{"formula": "Zn5SeTe4", "sg": "R3m", "case": "(11-20) surface, 4.2 Å film", "xc": "PBEsol", "surface energy [J/m2]": 0.3}
{"formula": "W4Re", "sg": "R-3m", "case": "(0001) surface, 4.5 Å film", "xc": "MACE-MPA-0 (machine-learned potential)", "surface energy [J/m2]": 3.6}
{"formula": "3C-SiC", "sg": "F-43m", "case": "(110) surface, 15.5 Å film, hydrogen-capped", "xc": "PET-OMat-S+D3(BJ) (machine-learned potential)", "surface energy relative to the bulk and H2 molecules [J/m²]": 0.113}
{"formula": "bcc Fe", "sg": "Im-3m", "xc": "PBE", "net magnetic moment [μB/atom]": 2.1, "measured": "saturation moment per atom = 2.216 μB (α, bcc)"}
{"formula": "In2Al2PAs3", "sg": "Cm", "case": "(010) surface, 6.2 Å film", "xc": "PBEsol", "calculated smallest direct gap [eV]": 0.460}
{"formula": "Al2BN3", "sg": "Amm2", "xc": "rVV10", "formation energy [eV/atom]": -1.1}
{"formula": "orthorhombic GeSe", "case": "two-dimensional crystal, 2-layer slab", "xc": "r2SCAN", "ionization energy [eV]": 4.7, "measured": "GeSe (orthorhombic (GeS-type, Pnma)): ionisation energy = 5.47 eV (photoemission)"}
{"formula": "RbLi4La", "sg": "P6/mmm", "xc": "PET-OMat-S (machine-learned potential)", "bulk modulus [GPa]": 9}
{"formula": "Ga2Al2PN3", "sg": "Fmm2", "case": "(110) surface, 7.2 Å film", "xc": "HSE06@PBE", "calculated band gap [eV]": 1.2}
{"formula": "O4SiTi", "sg": "Cmmm", "case": "(100) face, film thickness 6.3 Å", "xc": "r2SCAN", "electron affinity [eV]": 4.5}
{"formula": "B2 MgSc", "sg": "Pm-3m", "case": "(110) face, film thickness 12.6 Å", "xc": "WC", "density of states at the Fermi level [states/eV per atom]": 1.330}
{"formula": "CdZnGeO4", "sg": "Pmma", "xc": "PBEsol", "formation energy [eV/atom]": -1.5}
{"formula": "Bi3SbSe3Te3", "case": "two-dimensional crystal", "xc": "PBE", "ionization energy [eV]": 5.3}
{"formula": "rock salt PY", "sg": "Fm-3m", "xc": "r2SCAN", "density of states within about 0.4 eV of the Fermi level [states/eV per atom]": 0.084}
{"formula": "Ca3AuN", "sg": "Pm-3m", "xc": "r2SCAN+D3(BJ)", "density of states within about 0.4 eV of the Fermi level [states/eV per atom]": 0.491}
{"formula": "C6Cr2Ta3V", "sg": "P3", "xc": "PET-OMat-S (machine-learned potential)", "formation energy [eV/atom]": 0.0}